Computed values

According to r2SCAN+SOC, cubic AlTaK2O6 (No. 225) (-3% uniaxial deformation along [001]) has a mean density of states in a window of roughly ±0.2 eV centred on E_F of 0.587 states/eV per atom, a strain energy of 9.742 meV/atom and a longitudinal stress in uniaxial tension (+) or compression (−) of -9.221 GPa.
At the MGGAC level, monoclinic Al5Cu2Ag2Ni (No. 8) shows a mean density of states in a window of roughly ±0.2 eV centred on E_F of 0.233 states/eV per atom.
According to PBEsol, a sheet of HfZrTaS6 (+1.2% biaxial strain in its plane) has a mean density of states in a window of roughly ±0.2 eV centred on E_F of 0.335 states/eV per atom, a strain energy of 3.078 meV/atom and a mean normal membrane stress (tension positive) of 1.182 N/m.
According to LDA, tetragonal FeCrV (No. 129) has a mean density of states in a window of roughly ±0.2 eV centred on E_F of 0.817 states/eV per atom, an electron spin polarization in an energy window around E_F of -0.27 % and a largest atomic spin magnetic moment of 1.405 μ_B.
According to r²SCAN, NbV4Rh5 (P4/mmm) (+2.4% uniaxial strain along [100], other dimensions held) has a mean density of states in a window of roughly ±0.2 eV centred on E_F of 1.081 states/eV per atom, a strain energy of 9.630 meV/atom and a longitudinal stress in uniaxial tension (+) or compression (−) of 8.881 GPa.
Experimentally, unstrained AuTi (orthorhombic Pmma) has an ordered moment of 0.15 μB (for Ti, neutron diffraction). At the TASK level, B19 AuTi martensite (+0.75% uniaxial deformation along [010]) shows a mean density of states in a window of roughly ±0.2 eV centred on E_F of 0.674 states/eV per atom, an avg. Fermi velocity v_F of 4.434 10⁵ m/s, an electron spin polarization in an energy window around E_F of 1.91 % and a largest atomic spin magnetic moment of 1.177 μ_B.
According to PBEsol, orthorhombic Co2Ru2NbZr (No. 44) has a mean density of states in a window of roughly ±0.2 eV centred on E_F of 1.151 states/eV per atom.
At the rev-vdW-DF2 level, monoclinic tantalum(IV) telluride (No. 12) (+1.5% biaxial strain parallel to (100)) shows a mean density of states in a window of roughly ±0.2 eV centred on E_F of 0.392 states/eV per atom, a strain energy of 2.514 meV/atom and an average in-plane normal stress (+ tensile, − compressive) of 0.987 GPa.
According to HSE06, orthorhombic CuIrWNb (No. 25) has a mean density of states in a window of roughly ±0.2 eV centred on E_F of 0.471 states/eV per atom and an avg. Fermi velocity v_F of 5.395 10⁵ m/s.
At the HSE06 level, HgSbAs (P3m1) (remark: doubtful: it relaxed to a cell whose proportions differ from the given one's by over 8%) shows a mean density of states in a window of roughly ±0.2 eV centred on E_F of 0.228 states/eV per atom and an avg. Fermi velocity v_F of 8.799 10⁵ m/s.
According to HSE06, gamma-molybdenum monocarbide (+1% uniaxial deformation along [1-100]) has a mean density of states in a window of roughly ±0.2 eV centred on E_F of 0.158 states/eV per atom and an avg. Fermi velocity v_F of 6.252 10⁵ m/s.
According to HSE06, hexagonal Co3MoB2 (No. 191) has a mean density of states in a window of roughly ±0.2 eV centred on E_F of 0.370 states/eV per atom.
According to PBEsol, RuPb2 (P4/mmm) has a mean density of states in a window of roughly ±0.2 eV centred on E_F of 0.623 states/eV per atom, an avg. Fermi velocity v_F of 3.568 10⁵ m/s, an arithmetic mean of the Voigt and Reuss shear moduli of 15.69 GPa, an E_VRH of 43.85 GPa, an elastic stiffness constant C11 of 138.0 GPa and an elastic stiffness constant C12 of 61.75 GPa.
At the r²SCAN level, trigonal Al5PtAgRh (No. 156) shows a mean density of states in a window of roughly ±0.2 eV centred on E_F of 0.183 states/eV per atom.
According to r²SCAN, cubic GdZn2 (No. 227) (+2% uniaxial deformation along [110]) has a mean density of states in a window of roughly ±0.2 eV centred on E_F of 0.510 states/eV per atom and a largest atomic spin magnetic moment of 6.897 μ_B.
According to PBEsol, monoclinic Cu2AgRu (No. 10) has a mean density of states in a window of roughly ±0.2 eV centred on E_F of 0.450 states/eV per atom and an avg. Fermi velocity v_F of 4.929 10⁵ m/s.
At the r²SCAN level, trigonal NiCo4Rh (No. 156) shows a mean density of states in a window of roughly ±0.2 eV centred on E_F of 0.806 states/eV per atom, an electron spin polarization in an energy window around E_F of -64.34 % and a largest atomic spin magnetic moment of 2.049 μ_B.
According to WC, tetragonal ZnCo2Lu3 (No. 123) has a mean density of states in a window of roughly ±0.2 eV centred on E_F of 0.566 states/eV per atom, an electron spin polarization in an energy window around E_F of 8.64 % and a largest atomic spin magnetic moment of 0.414 μ_B.
At the r²SCAN level, YSn2 (Cmcm) (+2.4% biaxial strain in the (001) plane) shows a mean density of states in a window of roughly ±0.2 eV centred on E_F of 0.452 states/eV per atom, a strain energy of 9.399 meV/atom and an average in-plane normal stress (+ tensile, − compressive) of 2.249 GPa.
According to v2-sregTM, orthorhombic GeCSi6 (No. 35) has a mean density of states in a window of roughly ±0.2 eV centred on E_F of 0.043 states/eV per atom.
According to HSE06, orthorhombic molybdenum diphosphide (MoP2) (No. 36) has a mean density of states in a window of roughly ±0.2 eV centred on E_F of 0.116 states/eV per atom.
According to MS2, BaAgZn6 (P4/mmm) has a mean density of states in a window of roughly ±0.2 eV centred on E_F of 0.492 states/eV per atom.
At the BEEF-vdW level, rhombohedral Al2In3N2As3 (No. 160) (+2.4% biaxial strain parallel to (0001)) shows a mean density of states in a window of roughly ±0.2 eV centred on E_F of 0.074 states/eV per atom.
When unstrained CaMn2Sb2 (P-3m1) is measured, the ordered moment is 3.46 μB (for Mn, neutron diffraction). According to PBEsol, CaMn2Sb2 (P-3m1) (+3% biaxial strain in the (0001) plane) (remark: not the ground state) has a mean density of states in a window of roughly ±0.2 eV centred on E_F of 1.184 states/eV per atom, an electron spin polarization in an energy window around E_F of -43.88 %, a largest atomic spin magnetic moment of 3.087 μ_B, a strain energy of 7.809 meV/atom and an average in-plane normal stress (+ tensile, − compressive) of 1.654 GPa.